DFT results

crystal	space group	theory	average volume per atom [A^3/atom]	experimental value
lacunar spinel GaV4Se8	F-43m, cubic	HSE06	21	volume = 20.02 Å³/atom (diffraction)
Mn3B4	Immm, orthorhombic	r2SCAN+rVV10	8	volume = 8.24 Å³/atom (diffraction)
YCu2	Imma, orthorhombic	revPBE+D3	17	volume = 18.07 Å³/atom (diffraction)
Ba2GaSe4	P21/c, monoclinic	PBE+D3	30	-
HgCr2Se4	Fd-3m	vdW-DF-cx	22	-
δ-TaN	Fm-3m, cubic	revTPSS	11	TaN (P6/mmm): volume = 11.28 Å³/atom (diffraction)
gahnite (ZnAl2O4)	-	vdW-DF2	10	volume = 9.44 Å³/atom (diffraction)
SrB6	Pm-3m, cubic	r2SCAN0	10	-
L12-ordered CoPt3	-	vdW-DF3-opt2	14	volume = 14.06 Å³/atom (diffraction)
dwornikite (NiSO4·H2O)	-	optB86b-vdW	9	volume = 9.49 Å³/atom (113 K, diffraction)
K4Nb6O17	Pna21, orthorhombic	r2SCANh	15	volume = 15.55 Å³/atom (diffraction)
spinel MnV2O4	-	GGA-PBEsol	10	volume = 11.04 Å³/atom (diffraction)
Mn3Sn	P63/mmc, hexagonal	r2SCANh	18	volume = 15.77 Å³/atom (diffraction)
orthorhombic Cs2SO4	-	revPBE+D3	21	volume = 20.00 Å³/atom (diffraction)
Cs2HgCl4	Pnma, orthorhombic	HSEsol	36	volume = 35.38 Å³/atom (diffraction)
hydrophilite (CaCl2)	-	r2SCAN0	28	volume = 28.09 Å³/atom (diffraction)